Simulation summary

According to DFT (r2SCAN), PbGe2Te3 (Cm) (-2% biaxial strain in the (001) plane) has a longest Te–neighbour distance in the first coordination sphere of 3.628 angstrom and a lattice strain Δd/d0 of the (001) planes of 6.914 %.
At the DFT (r2SCAN) level, scheelite-type bismuth arsenate (-1.5% biaxial strain in the (110) plane) shows a unit-cell parameter c of 11.53 angstrom, a density of 7.716 g/cm^3, a mean nearest-neighbour (NN) spacing of 1.813 angstrom, a longest As–neighbour distance in the first coordination sphere of 1.702 angstrom and a lattice strain Δd/d0 of the (110) planes of 1.611 %. In experiments on unstrained BiAsO4 (tetragonal, I41/a), a = 5.08, c = 11.7 Å. In experiments on unstrained BiAsO4 (tetrarooseveltite, scheelite type, I41/a), the density is 7.64 g/cm³ (from X-ray cell).
At the PET-OMAD-S (machine-learned potential) level, triclinic InZnAgTe2Se (P1) shows a vt (polycrystal) of 1.681 km/s and a Debye temperature from elastic wave velocities of 182.2 K.
According to hybrid DFT (HSE06), rhombohedral Mg4KSb3 (R-3m) (+2% biaxial strain in the (0001) plane) has a calculated Eg of 1.14 eV.
According to PET-OMat-S (machine-learned potential), Pd2NiGa (P4/mmm) (remark: without LO-TO splitting) has a highest phonon wavenumber at q = 0 (without LO–TO splitting) of 225 cm⁻¹.
According to rVV10, SnMgSe2 (P63mc) has an enthalpy of formation of -0.77 eV per atom.
According to HSE06+BSE, double perovskite strontium aluminum tantalate (at 4 GPa) has a binding energy of the first direct exciton of 0.711 eV and a refractive index at 589 nm including excitonic effects of 2.121.
According to DFT (LDA), orthorhombic ordered Ti3Te1.5Se0.5 (Amm2) (remark: doubtful: it includes the strain energy of another functional's geometry) has an enthalpy of formation of -0.68 eV per atom.
At the DFT (LDA) level, monoclinic NaCP (Cc) shows an electron effective mass m* of 0.46 m_e.
At the MS0 level, ScInCO (P63mc) shows an electron effective mass m* of 0.32 m_e.
At the PET-MAD-S 1.6 (machine-learned potential) level, orthorhombic ZnAg4 (Immm) shows an enthalpy of formation of -0.01 eV per atom.
At the hybrid DFT (HSE06) level, trigonal Cu2BaGeS4 (P3121) (+1.6% biaxial strain in the (0001) plane) shows a calculated direct gap Eg,dir of 2.344 eV. When unstrained Cu2BaGeS4 (P3121) is measured, the band gap is 2.49 eV (UV-vis diffuse reflectance).